Ge₂Ru₃Ta (P4/mmm), -0.8% [001] uniaxial strain by GGA-PBEsol -> volume 14 Å³/atom
BiTi₃ (Pm-3n) by PET-OMAD-S (machine-learned potential) -> volume 18 Å³/atom
AgCuGa₂O₄ (P-6m2) by mBEEF -> volume 12 Å³/atom
Nb9Fe2Ru (C2/m), +2% biaxial strain in the (001) plane by GGA-PBEsol -> volume 16 Å³/atom
gamma-GeMg₂O₄ by rigid-ion Morse (force field) -> volume 10 Å³/atom [measured: volume 10.01 Å³/atom (diffraction)]
GeSrTi (P4/nmm) by SevenNet-0 (machine-learned potential) (remark: doubtful: it relaxed to a cell whose proportions differ from the given one's by over 8%) -> volume 29 Å³/atom
ClPS (P3m1) by PET-MAD-S 1.6+D3(BJ) (machine-learned potential) -> volume 20 Å³/atom
zinc-blende SiGe (F-43m) by GGA-PBEsol -> volume 21 Å³/atom
O₄SnTi (I-4m2), (001)-plane biaxial strain: +4.5% by r²SCAN -> volume 13 Å³/atom
AgIrTi₂ (P4/mmm) by GGA-PBEsol -> volume 15 Å³/atom
half-Heusler BiLuNi by rSCAN -> volume 21 Å³/atom
BGaNSb (P3m1), (0001)-plane biaxial strain: +1.2% by GGA-PBEsol -> volume 15 Å³/atom